First-principles data

r²SCAN+SOC run on IrTaSi (space group Pnma, no. 62) finished: density of states within about 0.4 eV of the Fermi level = 0.273 states/eV per atom
SCAN+rVV10 run on FeTiSb (space group P63mc, no. 186) (remark: doubtful) finished: density of states within about 0.2 eV of the Fermi level = 0.544 states/eV per atom, spin polarisation near the Fermi level = -28.12 %, largest spin moment on one atom = 1.991 μB
r2SCAN run on CdSrBa2Te4 (space group P2/m, no. 10) finished: energy of formation = -1.60 eV/atom
evGW0@PBEsol run on Ge2Bi2Te5 (space group Cm, no. 8), +1.6% biaxial strain in the (100) plane finished: calculated smallest direct gap = 0.587 eV
PBEsol run on SnFeTl2Te4 (space group I-42m, no. 121) finished: net moment = 0.00 μB/atom
PBEsol run on WAu3 (space group Pmmn), +0.75% uniaxial strain along [010] finished: density of states within about 0.2 eV of the Fermi level = 1.077 states/eV per atom, energy relative to the unstrained cell = 0.381 meV/atom, uniaxial stress, positive in tension = 1.053 GPa
SevenNet-0 (machine-learned potential) run on Sr2MgH6 (space group P-3m1) finished: bulk modulus = 40 GPa
mBEEF run on AlCd4Hf5 (space group P4/mmm, no. 123), +1.5% biaxial strain in the (001) plane, other dimensions held finished: density of states within about 0.2 eV of the Fermi level = 0.886 states/eV per atom
SevenNet-l3i5 (machine-learned potential) run on TaCrIr6 (space group P4/mmm) (remark: without LO-TO splitting) finished: top optical phonon = 239 cm-1
OFR2 run on ZrTa2S2Se4 (space group P3m1, no. 156) finished: reflectance at 589 nm = 25.29 %, refractive index at 589 nm = 2.948, extinction coefficient at 589 nm = 0.445, refractive index at 193 nm = 1.986, extinction coefficient at 193 nm = 2.083
LDA+SOC run on ordered Hf0.5Zr0.5SeTe (space group P-3m1, no. 164), +1% biaxial strain in the (0001) plane finished: calculated band gap = 0.00 eV
r2SCAN run on PbAl2BaO6 (space group R-3, no. 148) finished: mean electron mass = 0.51 m_e
revTPSS run on PdS2 (space group Pnnm, no. 58), +3.6% biaxial strain in the (100) plane, other dimensions held finished: density of states within about 0.2 eV of the Fermi level = 0.574 states/eV per atom
r²SCAN+D4 run on O (space group P42/mnm, no. 136), at 8 GPa finished: onset of strong absorption (10 per μm) = 6.204 eV, reflectance at 589 nm = 4.550 %, refractive index at 589 nm = 1.542, extinction coefficient at 589 nm = 0.000, refractive index at 193 nm = 2.153, extinction coefficient at 193 nm = 0.414; vs expt.: O2 (solid) at ambient pressure: refractive index 1.25 (4 K)
HSE06 run on Pd2Co (space group C2/m, no. 12), spins ferromagnetic finished: net moment = 0.94 μB/atom
HSE06+BSE run on Sc2Mg2O5 (space group P63/mmc, no. 194), -1.5% uniaxial strain along [1-100] finished: binding energy of the lowest direct exciton = 0.637 eV, refractive index at 589 nm with excitons = 1.973
LDA run on HgBeSi2As4 (space group I-4, no. 82) finished: hole mass (harmonic mean over directions) = 0.146 m_e
PBEsol run on Au2Nb (space group P6/mmm, no. 191), +3% biaxial strain in the (0001) plane finished: volume = 17.6 Å³/atom; vs expt.: unstrained Au2Nb (P6/mmm): volume 16.89 Å³/atom (diffraction)
HSE06+D3 run on C6H4N2O (space group P21/c, no. 14), at 2 GPa finished: lattice constant a = 7.552 Å, lattice constant b = 5.840 Å, lattice constant c = 11.07 Å, density = 1.634 g/cm³, mean distance to the nearest neighbour = 1.146 Å, shortest distance from O to its first shell of neighbours = 1.285 Å; vs expt.: C6H4N2O (P21/c): a = 7.874, b = 6.058, c = 11.628 Å (single crystal, 295 K, single-crystal X-ray diffraction, on the paper's own axes)
HSE06 run on Sr3SiO (space group Imma) finished: lattice constant a = 7.108 Å, lattice constant b = 10.08 Å, lattice constant c = 7.146 Å, density = 3.982 g/cm³, mean distance to the nearest neighbour = 2.669 Å, shortest distance from Si to its first shell of neighbours = 3.165 Å
PBEsol run on wurtzite MgS (space group P63mc, no. 186) finished: volume = 22.5 Å³/atom; vs expt.: MgS (Fm-3m): volume 17.61 Å³/atom (diffraction)
PBEsol run on Mn4HgGaC2 (space group P-6m2), spins alternating (11-20) planes finished: density = 9.232 g/cm³, mean distance to the nearest neighbour = 2.131 Å
PBEsol run on AlB2-type WB2 (space group P6/mmm, no. 191) (remark: without LO-TO splitting) finished: top optical phonon = 859 cm-1
PBEsol+DMFT run on Al4CuCo3 (space group Pmmm, no. 47), on the lattice of Rh3CuAl4 finished: largest lasting moment of a d shell in the paramagnet = 0.378 μB, largest instantaneous moment of a d shell = 1.394 μB, mass enhancement of the quasiparticles = 1.679
HISS run on Al2AgLiSe4 (space group I-4, no. 82) finished: bulk modulus = 50 GPa
PBEsol run on BiNi4Ag4 (space group I4/mmm, no. 139) finished: volume = 14.9 Å³/atom
PBEsol run on AgCsC2 (space group P42/mmc, no. 131) finished: energy of formation = 0.42 eV/atom
r2SCAN run on La2OsRhSi4 (space group Amm2), +2% uniaxial strain along [100], other dimensions held finished: calculated band gap = 0.00 eV
LDA run on NiCo2Sn2 (space group Pmma), on the lattice of NiCo2Ge2 finished: density of states within about 0.2 eV of the Fermi level = 0.696 states/eV per atom, largest spin moment on one atom = 0.000 μB
r2SCAN run on TaN (space group P63mc, no. 186) finished: density of states within about 0.2 eV of the Fermi level = 0.186 states/eV per atom, energy relative to the WC type structure = 421.7 meV/atom
PBEsol+D3(BJ) run on Be2F3I (space group Cm, no. 8) finished: volume = 18.3 Å³/atom
HSE06 run on ordered Al0.5In0.5P0.5Sb0.5 (space group Pm, no. 6), on the lattice of AlGaPSb finished: calculated smallest direct gap = 0.856 eV